Crystal	Space group	Case	Theory	Remark	Result	lab value
A15 Mo<sub>3</sub>Ir	-	Sc<sub>Ir</sub> center, site fraction 1/8	DFT-r2SCAN	-	a-axis length 4.989 Å; mean distance between the dopant and its 12 nearest neighbours 2.820 Å; relative change in mean atomic volume 0.975 %	-
Pb<sub>2</sub>CdS<sub>3</sub>	Imm2	(100) surface, slab thickness = 4.2 Å	HISS	-	calculated E<sub>gap</sub> 2.80 eV	-
SnMoS<sub>3</sub>Se	C2/m	ultrathin sheet, 1-layer slab	DFT (LDA)	-	density of electronic states g(E) within roughly 0.2 eV on either side of the Fermi level 0.375 states/eV per atom	-
MgRuIrSn	F-43m	(110) surface, slab thickness = 8.9 Å	DFT-HSE06	doubtful: it includes the strain energy of another functional's geometry	surface energy 1.95 J m-2	-
ordered GaAs<sub>0.25</sub>Sb<sub>0.75</sub>	P-4m2	As<sub>i</sub>[0] center, simulation box of 32 atoms	DFT-HSE06	-	calculated energy gap between occupied and unoccupied states 0.000 eV	-
NbCo<sub>2</sub>Te<sub>3</sub>	P2<sub>1</sub>/m	V<sub>Te</sub>[0] center (next to 3 Co and 2 Nb), 24-atom cell, chemical potentials of the pure elements	r²SCAN+rVV10	-	formation energy 2.67 eV	-
CaTi<sub>2</sub>O<sub>4</sub>	Cmcm	Re<sub>Ti</sub> center, site fraction 1/12	DFT-r2SCAN	-	a-axis length 3.084 Å; cell parameter along the b axis 9.685 Å; lattice constant c 10.05 Å; mean distance between the dopant and its 6 nearest neighbours 2.115 Å; relative change in mean atomic volume 0.344 %	-
PtInF<sub>6</sub>	C2/m	ultrathin sheet, 2 monolayers	optB88-vdW	-	cleavage energy E<sub>cl</sub> 0.47 J m-2	-
tetragonal calcium tungstate	-	Sc<sub>W</sub> center, site fraction 1/8	r²SCAN+D3(BJ)	-	net spin magnetisation per cell 3 μB; largest local magnetic moment (spin contribution) 0.608 μB	-
ordered Ta<sub>0.5</sub>Nb<sub>0.5</sub>Sn<sub>2</sub>	I4/mcm	As<sub>Sn</sub> center, site fraction 1/16	r²SCAN-L	-	density of electronic states g(E) within roughly 0.4 eV on either side of the Fermi level 0.549 states/eV per atom	-
La<sub>2</sub>NiAgZn	P2<sub>1</sub>/m	Li<sub>Ag</sub> center, doped with 12.5% lithium	DFT-r2SCAN	-	density of electronic states g(E) within roughly 0.4 eV on either side of the Fermi level 0.738 states/eV per atom	-
Y3Rh3In2	P63/mcm	Ag substituting for In, 1 in 8	DFT-r2SCAN	-	a-axis length 8.178 Å; lattice constant c 5.836 Å; mean distance between the dopant and its 8 nearest neighbours 2.921 Å; relative change in mean atomic volume -0.388 %	-
HfPtGe	P-62m	-	DFT-r2SCAN	-	ΔE<sub>f</sub> -0.91 eV atom⁻¹	-
Ti<sub>5</sub>In<sub>4</sub>	I4/mmm	-	MACE-MPA-0 (machine-learned potential)	-	mean atomic volume 19.4 A^3/atom	-
V<sub>5</sub>RuSi<sub>2</sub>	P-4m2	v<sub>V</sub>[0] center (site 2 of 2), simulation box of 32 atoms	HISS	-	density of electronic states g(E) within roughly 0.4 eV on either side of the Fermi level 0.398 states/eV per atom	-
SnSb2Te4	R-3m	Co substituting for Sn, 1 in 4	PBEsol+DMFT	-	maximum dynamically screened moment of a d shell in the paramagnetic state 1.791 μB; largest instantaneous d-shell magnetic moment 1.889 μB	-
β-sodium gallate	-	-	HSE03	-	calculated E<sub>g</sub> (direct) 4.396 eV	-
Sc<sub>4</sub>Ru<sub>2</sub>GaSn	R-3m	Cd<sub>Ga</sub> center, site fraction 1/4	PET-MAD-S 1.6 (machine-learned potential)	-	substitution energy 0.95 eV	-
CBiO<sub>3</sub>	-	V<sub>C</sub>[0] center in a sheet, simulation box of 40 atoms	DFT (LDA)	-	calculated widest band gap in the vicinity of the Fermi level 1.331 eV; calculated energy gap between occupied and unoccupied states 0.000 eV	-
calcium stannate	R-3	Co<sub>Sn</sub> center, site fraction 1/8	DFT-PBEsol	doubtful	calculated widest band gap in the vicinity of the Fermi level 1.310 eV	undoped CaSnO3 (R-3): band gap 4.4 eV (powder, optical absorption)
HgGa2S2Se2	C2	-	vdW-DF3-opt2	-	ΔE<sub>f</sub> -0.55 eV atom⁻¹	-
ScNiSi<sub>3</sub>	Cmmm	(100) surface, slab thickness = 5.7 Å	r²SCAN+rVV10	-	density of electronic states g(E) within roughly 0.2 eV on either side of the Fermi level 0.462 states/eV per atom	-
fluorite uranium dioxide	-	Cl<sub>O</sub> center, site fraction 1/16	DFT-PBEsol	-	net spin magnetisation per cell 17 μB; largest local magnetic moment (spin contribution) 1.683 μB	-
ordered In<sub>0.25</sub>Al<sub>0.75</sub>Sb	I-42m	V<sub>Al</sub>[0] center (site 1 of 2), 32-atom cell, chemical potentials of the pure elements	r²SCAN+SOC	doubtful: it includes the strain energy of another functional's geometry	formation energy 2.84 eV	-
Nb<sub>5</sub>Au	Cmmm	(100) surface, slab thickness = 4.6 Å	DFT (LDA)	-	density of electronic states g(E) within roughly 0.2 eV on either side of the Fermi level 1.183 states/eV per atom	-
Ti<sub>4</sub>Ni<sub>2</sub>P<sub>3</sub>	Amm2	(010) surface, slab thickness = 5.4 Å	r²SCAN+rVV10	-	E<sub>vac</sub> − E<sub>F</sub> 3.78 eV	-
SnGe6Si	Cm	neutral Ge vacancy (site 10 of 12), 48-atom cell, from the pure elements	MACE-MPA-0 (machine-learned potential)	-	formation energy 0.46 eV	-
BaCrSn<sub>2</sub>F<sub>8</sub>	P-1	Cu<sub>Sn</sub> center, site fraction 1/6	PBEsol+DMFT	-	maximum dynamically screened moment of a d shell in the paramagnetic state 3.906 μB; largest instantaneous d-shell magnetic moment 3.941 μB	-
Sc<sub>6</sub>Au<sub>5</sub>Ag	Cmmm	(010) surface, slab thickness = 7.2 Å	DFT-HSE06	-	calculated E<sub>gap</sub> 0.00 eV	-
cadmium selenide	Pmmn	(100) surface, slab thickness = 4.3 Å	HISS	-	VBM depth below vacuum 6.77 eV	CdSe (wurtzite, P63mc): ionisation energy 6.5 eV
Mg3Zn5S5Se3	Pm	Cu substituting for Zn (site 4 of 5), 1 in 10	DFT-r2SCAN	-	a-axis length 6.840 Å; cell parameter along the b axis 3.932 Å; lattice constant c 12.97 Å; mean distance between the dopant and its 4 nearest neighbours 2.382 Å; relative change in mean atomic volume -0.638 %	-
Ca<sub>2</sub>Ru<sub>4</sub>B<sub>2</sub>Sn<sub>3</sub>Si	I4mm	-	DFT (LDA)	-	ΔE<sub>f</sub> -0.41 eV atom⁻¹	-